In experiments on unstrained PbTe (Fm-3m), the volume is 33.61 Å³/atom (298 K, diffraction). altaite (PbTe) ((001) in-plane biaxial strain of +2.25%) was studied in GGA-PBEsol, where its atomic volume equals 35 Å3/atom.
As measured, TaC (Fm-3m) at ambient pressure has a volume of 11.04 Å³/atom (diffraction). rock-salt TaC [Fm-3m] (at 5 GPa) was studied in DFT-LDA, where its atomic volume equals 11 Å3/atom.
Within MACE-MPA-0 (machine-learned potential), SbGaNAs [Pmm2, #25] (remark: doubtful: it relaxed to a cell whose proportions differ from the given one's by over 8%) is found to have an atomic volume of 20 Å3/atom.
As measured, unstrained H2CdO2 (Cm) has a volume of 9.85 Å³/atom (diffraction). Within DFT-LDA, H2CdO2 [P-3m1, #164] ((0001) in-plane biaxial strain of -0.8%) is found to have an atomic volume of 9 Å3/atom.
Experiment gives unstrained Li (Im-3m) a volume of 21.63 Å³/atom (293 K, diffraction). bcc Li ((001) in-plane biaxial strain of -1.6%) was studied in rev-vdW-DF2, where its atomic volume equals 20 Å3/atom.
In the lab, TiRu (Pm-3m) shows a volume of 14.42 Å³/atom (diffraction). Within PBEsol+SOC, B2 TiRu [Pm-3m, #221] is found to have an atomic volume of 14 Å3/atom.
In the lab, Ca3NSb (Pm-3m) shows a volume of 22.87 Å³/atom (diffraction). Within LAK, Ca3NSb [Pm-3m] is found to have an atomic volume of 23 Å3/atom.
Within GGA-PBE, NbMo [Pm-3m, #221] is found to have an atomic volume of 17 Å3/atom.
In the lab, MgS (Fm-3m) at ambient pressure shows a volume of 17.61 Å³/atom (diffraction). rock-salt MgS [Fm-3m] (at 5 GPa) was studied in PW91, where its atomic volume equals 17 Å3/atom.
Experiment gives LiBr (Fm-3m) a volume of 20.81 Å³/atom (diffraction). rocksalt LiBr [Fm-3m, #225] was studied in r²SCAN+D3(BJ), where its atomic volume equals 20 Å3/atom.
HfSiC2 [P-4m2, #115] was studied in GGA-PBEsol, where its atomic volume equals 13 Å3/atom.
AlBP2 [R3m] was studied in optB88-vdW, where its atomic volume equals 17 Å3/atom.
Within GGA-PBE, GaAl2N3 [I4/mmm, #139] ((100) in-plane biaxial strain of -2.25%) is found to have an atomic volume of 9 Å3/atom.
Measurements on KI (Fm-3m) find a volume of 44.09 Å³/atom (diffraction). Within GGA-PBE, rocksalt KI is found to have an atomic volume of 46 Å3/atom.
When AuIn2 (Fm-3m) is measured, the volume is 22.91 Å³/atom (diffraction). AuIn2 [Fm-3m] was studied in PET-MAD-S 1.6 (machine-learned potential), where its atomic volume equals 24 Å3/atom.
RuWMo2 [Fm-3m, #225] was studied in r²SCAN, where its atomic volume equals 15 Å3/atom.